Calculated properties

r2SCAN predicts that Zn3CdIn2P2N8 [P1] has a density of 6.177 g/cm³, a mean distance to the nearest neighbour of 1.820 Å, a lattice constant a of 5.296 Å, a lattice constant b of 5.627 Å, a lattice constant c of 6.425 Å and a mean distance from Zn to its 4 nearest neighbours of 2.044 Å.
HSE06 gives In2Al2N3As [Cmm2] a lowest optical phonon at the zone centre (negative if imaginary) of 90.54 cm⁻¹.
PBEsol predicts that InGaBAlSb4 [No. 6] has a lowest optical phonon at the zone centre (negative if imaginary) of 29.17 cm⁻¹.
PET-OMAD-S (machine-learned potential) predicts that rhombohedral barium bismuth oxide [No. 148] (+3.38% shear strain between [1-100] and [0001]) (remark: doubtful: the cells may differ in a second way, such as a distortion that only some of them made, so their differences needn't come from the stated change) has an energy relative to the unstrained cell of 1.559 meV/atom and a shear stress of 1.440 GPa.
r2SCAN gives ZrTiGe2O8 [No. 71] a formation energy of -2.60 eV per atom.
r2SCAN gives NiAs-type BaO [P63/mmc] (-2% biaxial strain in the (11-20) plane) a lowest optical phonon at the zone centre (negative if imaginary) of 83.64 cm⁻¹.
In the lab, unstrained Mn2CoIn (F-43m) shows a saturation moment per atom of 0.475 μB (polycrystal, 5 K, SQUID). optPBE-vdW gives Mn2CoIn [No. 216] (-1.5% biaxial strain in the (111) plane, other dimensions held) (remark: not the ground state) a magnetic moment of 1.93 μB per atom.
PBEsol predicts that V3N2 [No. 167] has a volume of 9.6 Å³ per atom.